Computed values

- Zn2SeTe (R3m): PET-OMAD-S (machine-learned potential) shear modulus (VRH average) 24.42 GPa, VRH Young's modulus 63.74 GPa, elastic modulus C11 93.75 GPa, elastic modulus C12 36.59 GPa, elastic modulus C13 32.31 GPa, elastic modulus C33 100.0 GPa
- Pb3SnTe4 (Pm-3m): PBEsol polycrystalline shear wave velocity 1.886 km s⁻¹, Debye temperature from elastic wave velocities 194.9 K
- hexagonal LiO (P63/mmc), at 6 GPa: PET-MAD-S 1.6+D3(BJ) (machine-learned potential) mean atomic volume 7.2 Å³/atom; vs lab value: LiO (P63/mmc) at ambient pressure: volume 8.37 Å³/atom (diffraction)
- titanium (P6/mmm): PBEsol DOS within ~0.2 eV of E_F 0.962 states/eV per atom, mean carrier speed at the Fermi energy 2.346 10⁵ m/s, shear modulus (VRH average) 64.28 GPa, VRH Young's modulus 163.6 GPa, elastic modulus C11 206.5 GPa, elastic modulus C12 87.45 GPa; vs lab value: shear modulus 60 GPa (polycrystal, resonant ultrasound), Young's modulus 152 GPa (polycrystal, resonant ultrasound), C11 178.9 GPa (300 K, measured polycrystal stiffness), C12 90.2 GPa (300 K, measured polycrystal stiffness)
- Zn2SSe (P3m1), +1.6% biaxial strain in (0001), no Poisson relaxation: LDA theoretical energy band gap 1.28 eV
- rorisite (CaFCl) (P4/nmm): PET-OMAD-S+D3(BJ) (machine-learned potential) mean atomic volume 16.1 Å³/atom; vs lab value: volume 17.23 Å³/atom (diffraction)
- ScKO2 (R-3m): PBEsol mean atomic volume 13.5 Å³/atom
- 3C-silicon carbide (F-43m), uniaxial strain ε = -1% along [110]: PET-OMat-S (machine-learned potential) E(ε) − E(0) 1.591 meV per atom, stress along the uniaxial loading direction (positive for tension) -4.769 GPa
- In2BAs2Sb (I-4m2): MACE-MPA-0 (machine-learned potential) (remark: doubtful: it relaxed to a cell whose proportions differ from the given one's by over 8%; without LO-TO splitting) maximum zone-center phonon frequency (no LO-TO splitting) 371 cm^-1
- Ag3Ni (P-6m2): revPBE DOS within ~0.2 eV of E_F 0.582 states/eV per atom, mean carrier speed at the Fermi energy 5.257 10⁵ m/s, spin polarization near the Fermi level -27.18 %
- VMoTiC2 (R3m): PBEsol elastic modulus C33 457.8 GPa, elastic modulus C44 111.2 GPa, orientationally averaged unscreened plasma frequency 4.197 eV, intraband plasma energy for polarisation parallel to the basal plane 4.182 eV, bare c-axis plasma frequency ω_p,c 4.227 eV, directionally averaged resistivity–mean free path product 13.32 10⁻¹⁶ Ω m²
- PtCu2 (I4/mmm): PBE DOS within ~0.2 eV of E_F 0.369 states/eV per atom, mean carrier speed at the Fermi energy 7.875 10⁵ m/s